Computed values

r2SCAN+D3(BJ) gives FeAs₂O [Pmc2₁] (uniaxial [100] strain of -3.6%) a volume per atom of 19 Å³/atom.
r2SCAN+rVV10 gives Pt₂AgZn [P4/mmm] (at 6 gigapascals) a volume per atom of 15 Å³/atom.
DFT-PBEsol predicts that hexagonal GeO₂ has a volume per atom of 14 Å³/atom. In experiments on GeO2 (P3221), the volume is 13.53 Å³/atom (diffraction).
DFT (LDA) predicts that LaYV₂O₈ [I4̄m2] has a volume per atom of 14 Å³/atom.
vdW-DF3-opt2 predicts that BaZn2GeAl [I4mm] has a volume per atom of 22 Å³/atom.
DFT-r2SCAN predicts that BaNb₂O₆ [C2/m] has a volume per atom of 16 Å³/atom. Measurements on BaNb2O6 (P21/c) find a volume of 13.86 Å³/atom (diffraction).
PET-OMAD-S (machine-learned potential) predicts that Li₃YSb₂ [P3̄m1] has a volume per atom of 21 Å³/atom.
DFT-r2SCAN predicts that Ba2HfO4 [I4/mmm] has a volume per atom of 17 Å³/atom.
r2SCAN+SOC predicts that BaMgZn₂Ga₂ [P3̄m1] has a volume per atom of 22 Å³/atom.
DFT-PBEsol gives Mg2Ta2Ti [I4/mmm] a volume per atom of 18 Å³/atom.
MACE-MPA-0 (machine-learned potential) predicts that Sr₂CdPAs [P2₁/m] has a volume per atom of 29 Å³/atom.
DFT-r2SCAN predicts that CdTe [Cmc21] has a volume per atom of 35 Å³/atom. In the lab, CdTe (F-43m) shows a volume of 34.01 Å³/atom (diffraction).
PET-OMat-S (machine-learned potential) gives Hf₃TaCN₃ [P3m1] a volume per atom of 12 Å³/atom.
r2SCAN+D3(BJ) predicts that MgVI₄ [P2/m] has a volume per atom of 33 Å³/atom.
DFT-r2SCAN predicts that SnGeC [F222] has a volume per atom of 19 Å³/atom.
rev-vdW-DF2 gives Pb₂Te₃ [R3̄m] a volume per atom of 34 Å³/atom.